Sr2MnFeO6 [P-6m2] was studied in r²SCAN+U (remark: the magnetic order is undecided), where its largest local moment equals 3.50 μ_B, its μ_0M_s equals 0.68 T, its magnitude of the spin polarization at the Fermi level equals 100 % and its min(E_non-FM) − EFM equals 1 meV per magnetic atom.

Ba2Ru [P-3m1] was studied in GGA-PBE, where its largest local moment equals 0.31 μ_B, its μ_0M_s equals 0.00 T, its magnitude of the spin polarization at the Fermi level equals 0.0 % and its min(E_non-FM) − EFM equals -1 meV per magnetic atom.

Within r²SCAN, BaCeNi2N2 [Pmn2_1] is found to have a largest local moment of 0.55 μ_B, a μ_0M_s of 0.06 T, a magnitude of the spin polarization at the Fermi level of 72 % and a min(E_non-FM) − EFM of 2 meV per magnetic atom.

Within r²SCAN, LiFeP [P4/nmm] is found to have a largest local moment of 2.37 μ_B, a μ_0M_s of 0.00 T, a magnitude of the spin polarization at the Fermi level of 0.0 % and a min(E_non-FM) − EFM of -168 meV per magnetic atom.

rock-salt CeN was studied in GGA-PBE, where its largest local moment equals 0.26 μ_B, its μ_0M_s equals 0.11 T, its magnitude of the spin polarization at the Fermi level equals 12 % and its min(E_non-FM) − EFM equals 2 meV per magnetic atom.

NaSr2GdO4 [Cmmm] was studied in r²SCAN, where its largest local moment equals 6.86 μ_B, its μ_0M_s equals 0.00 T and its min(E_non-FM) − EFM equals -2 meV per magnetic atom.

Within r²SCAN, NpSn2 [Cmmm] is found to have a largest local moment of 3.76 μ_B, a μ_0M_s of 0.00 T, a magnitude of the spin polarization at the Fermi level of 0.0 % and a min(E_non-FM) − EFM of -42 meV per magnetic atom.

Within r²SCAN, Sr3ScCrO6 [R-3c] is found to have a largest local moment of 2.35 μ_B, a μ_0M_s of 0.00 T and a min(E_non-FM) − EFM of -10 meV per magnetic atom.

UNi2As2 [P4/nmm] was studied in r²SCAN (remark: the magnetic order is undecided), where its largest local moment equals 2.43 μ_B, its μ_0M_s equals 0.00 T, its magnitude of the spin polarization at the Fermi level equals 0.0 % and its min(E_non-FM) − EFM equals 0.0 meV per magnetic atom.

Within GGA-PBE, K2EuPt2 [P-3m1] is found to have a largest local moment of 6.61 μ_B, a μ_0M_s of 0.00 T, a magnitude of the spin polarization at the Fermi level of 0.0 % and a min(E_non-FM) − EFM of 0.0 meV per magnetic atom.

Ba2La6Sb7 [Fm-3m] was studied in r²SCAN, where its largest local moment equals 0.03 μ_B, its μ_0M_s equals 0.02 T, its magnitude of the spin polarization at the Fermi level equals 3 % and its min(E_non-FM) − EFM equals 36 meV per magnetic atom.

CoNi2Cu2 [R-3m] was studied in r²SCAN (remark: the magnetic order is undecided), where its largest local moment equals 2.01 μ_B, its μ_0M_s equals 0.00 T, its magnitude of the spin polarization at the Fermi level equals 0.0 % and its min(E_non-FM) − EFM equals -2.4 meV per magnetic atom.

MnCuAs [Pnma] was studied in r²SCAN, where its largest local moment equals 4.03 μ_B, its μ_0M_s equals 0.00 T and its min(E_non-FM) − EFM equals -241.9 meV per magnetic atom. Measurements on MnCuAs (Pnma) find an ordered moment of 4.3 μB (for Mn, give or take 0.2, at 6 K, by neutron diffraction, on a single crystal of Cu₀.₉₈Mn₀.₉₆As).

Within r²SCAN, HfV2 [I4_1/amd] is found to have a largest local moment of 1.08 μ_B, a μ_0M_s of 0.00 T, a magnitude of the spin polarization at the Fermi level of 0.0 % and a min(E_non-FM) − EFM of -21 meV per magnetic atom.

NpCu2Ge2 [I4/mmm] was studied in r²SCAN, where its largest local moment equals 3.76 μ_B, its μ_0M_s equals 0.00 T, its magnitude of the spin polarization at the Fermi level equals 0.0 % and its min(E_non-FM) − EFM equals -149 meV per magnetic atom. Experiment gives it an ordered moment of 1.2 μB (ThCr2Si2 type, for Np).

Within r²SCAN, NpSbTe [P4/nmm] (remark: the magnetic order is undecided) is found to have a largest local moment of 3.83 μ_B, a μ_0M_s of 0.00 T, a magnitude of the spin polarization at the Fermi level of 0.0 % and a min(E_non-FM) − EFM of -3 meV per magnetic atom.

NaGdO2 [I4_1/amd] was studied in r²SCAN, where its largest local moment equals 6.86 μ_B, its μ_0M_s equals 0.00 T and its min(E_non-FM) − EFM equals -6 meV per magnetic atom.

NaGdS2 [C2/m] was studied in r²SCAN (remark: the magnetic order is undecided), where its largest local moment equals 6.97 μ_B, its μ_0M_s equals 0.30 T and its min(E_non-FM) − EFM equals -3 meV per magnetic atom. Experiment gives NaGdS2 (R-3m) a saturation moment per atom of 1.8 μB (powder, 0.5 K, SQUID magnetometry).

Within r²SCAN+U, MnV2O7 [R-3] is found to have a largest local moment of 2.56 μ_B, a μ_0M_s of 0.00 T and a min(E_non-FM) − EFM of -1 meV per magnetic atom.

La2AlSi2 [Cmcm] was studied in r²SCAN, where its largest local moment equals 0.20 μ_B, its μ_0M_s equals 0.06 T, its magnitude of the spin polarization at the Fermi level equals 10 % and its min(E_non-FM) − EFM equals 4 meV per magnetic atom.

CrPt5P [P4/mmm] was studied in r²SCAN, where its largest local moment equals 3.32 μ_B, its μ_0M_s equals 0.38 T, its magnitude of the spin polarization at the Fermi level equals 77 % and its min(E_non-FM) − EFM equals 17 meV per magnetic atom.

LiGdCu2As2 [P-3m1] was studied in r²SCAN (remark: the magnetic order is undecided), where its largest local moment equals 7.02 μ_B, its μ_0M_s equals 0.82 T, its magnitude of the spin polarization at the Fermi level equals 81 % and its min(E_non-FM) − EFM equals 2 meV per magnetic atom.

Cs5C8 [R-3m] was studied in r²SCAN+rVV10, where its largest local moment equals 0.09 μ_B, its μ_0M_s equals 0.01 T and its magnitude of the spin polarization at the Fermi level equals 12 %.

CmS [Fm-3m] was studied in r²SCAN, where its largest local moment equals 6.68 μ_B, its μ_0M_s equals 0.00 T, its magnitude of the spin polarization at the Fermi level equals 0.0 % and its min(E_non-FM) − EFM equals -91 meV per magnetic atom.